Computed values

According to PBE+D3(BJ), BiSbTe₃ (space group R3m) (-4.5% uniaxial strain along [11-20]) has a volume of 31.9 Å³/atom.

At the GGA-PBEsol level, Pt2PdNiSi4 (space group Pm) shows a volume of 14.1 Å³/atom.

At the GGA-PBE level, Ti₂VWSi₈ (space group C222) shows a volume of 13.7 Å³/atom.

According to GGA-PBE, Cd₃SnTe₄ (space group I4/mmm) has a volume of 29.6 Å³/atom.

At the GGA-PBEsol level, D019 Ti3Ga (space group P63/mmc) (-0.75% uniaxial strain along [11-20]) shows a volume of 15.7 Å³/atom. In experiments on unstrained Ti3Ga (P63/mmc), the volume is 16.54 Å³/atom (diffraction).

According to PET-OMAD-S (machine-learned potential), D023 HfAl3 (space group I4/mmm) (at 5 GPa) has a volume of 16.0 Å³/atom.

At the PET-OMat-S (machine-learned potential) level, theta-Al₂O₃ shows a volume of 9.6 Å³/atom. Experiment gives Al2O3 (C2/m) a volume of 9.37 Å³/atom (diffraction).

At the GGA-PBE level, rock-salt ZrN (space group Fm3̄m) shows a volume of 12.0 Å³/atom. As measured, ZrN (Fm-3m) has a volume of 11.99 Å³/atom (diffraction).

According to PBE+U, LiPdVO₄ (space group Imma) has a volume of 13.8 Å³/atom.

According to PET-OMat-S (machine-learned potential), FeSbS₂Te₂ (space group P6̄m2) (remark: doubtful: it relaxed to a cell whose proportions differ from the given one's by over 8%) has a volume of 23.3 Å³/atom.

At the PET-OMat-S (machine-learned potential) level, rock-salt VN (space group Fm3̄m) shows a volume of 8.8 Å³/atom. Measurements on it find a volume of 8.79 Å³/atom (diffraction).

According to PET-OMat-S (machine-learned potential), YScSi2O7 (space group C2) has a volume of 12.5 Å³/atom.

According to MACE-MPA-0 (machine-learned potential), Sb₂B₃N₅ (space group R3m) (at 5 GPa) has a volume of 10.0 Å³/atom.

At the r²SCAN level, ordered Ga₀.₅Al₀.₅P (space group R3m) shows a volume of 20.6 Å³/atom.

At the PET-OMAD-S+D3(BJ) (machine-learned potential) level, HfZr2SnS8 (space group C2/m) (+3% biaxial strain in the (001) plane) shows a volume of 22.4 Å³/atom.

At the GGA-PBE level, RuCoSi₄ (space group P4/mmm) (at 16 GPa) shows a volume of 12.9 Å³/atom.

At the optB88-vdW level, 2H-WSe2 (space group P63/mmc) (+2.4% biaxial strain in the (0001) plane) shows a volume of 22.2 Å³/atom. Experiment gives unstrained WSe2 (P63/mmc) a volume of 20.15 Å³/atom (diffraction).

According to GGA-PBE, Li16Nb2N8O (space group R-3) has a volume of 9.7 Å³/atom.

At the GFN1-xTB (tight binding) level, Pb₃CdTe₄ (space group Imma) (-2.4% biaxial strain in the (100) plane) shows a volume of 28.4 Å³/atom.

According to MACE-MPA-0 (machine-learned potential), stranskiite (CuZn₂As₂O₈) (+2.25% biaxial strain in the (010) plane) has a volume of 13.1 Å³/atom. In the lab, unstrained CuZn2As2O8 (P-1) shows a volume of 12.06 Å³/atom (diffraction).

According to PBE+U, Gd6Ni16Ge7 (space group Fm-3m) has a volume of 15.0 Å³/atom.

According to optB88-vdW, GeC3O8 (space group C2) has a volume of 9.0 Å³/atom.

According to SevenNet-l3i5 (machine-learned potential), ordered Ta₀.₅Nb₀.₅P (space group Pc) (+1.5% biaxial strain in the (001) plane) has a volume of 16.3 Å³/atom.

According to PET-MAD-S 1.6 (machine-learned potential), MgPdTe₄ (space group P2₁/c) (-1% biaxial strain in the (010) plane) has a volume of 27.2 Å³/atom.

At the DFT-LDA level, TaNbO₅ (space group Pm) shows a volume of 13.5 Å³/atom.

At the revPBE level, YGaN₂ (space group P3m1) shows a volume of 15.6 Å³/atom.

At the GGA-PBEsol level, NaCl-type YbSe (+2% biaxial strain in the (001) plane) (remark: doubtful) shows a volume of 25.2 Å³/atom. Measurements on unstrained YbSe (Fm-3m) find a volume of 26.09 Å³/atom (diffraction).

According to GGA-PBE, SrCdO₂ (space group P4/mmm) has a volume of 15.6 Å³/atom.

According to PET-OMat-S+D3(BJ) (machine-learned potential), Ga₂Al₅As₇ (space group C2) (+3% biaxial strain in the (100) plane) has a volume of 23.6 Å³/atom.

According to GGA-PBEsol, PtPdFe₂ (space group C2/m) has a volume of 13.4 Å³/atom.

At the rigid-ion Morse (force field) level, Sc₂Ti₂O₇ (space group C2/m) shows a volume of 13.2 Å³/atom.

According to PET-OMat-S (machine-learned potential), MoN (space group P6₃/mmc) (-1.6% biaxial strain in the (10-10) plane) has a volume of 9.9 Å³/atom. Measurements on unstrained MoN (P63mc) find a volume of 10.01 Å³/atom (diffraction).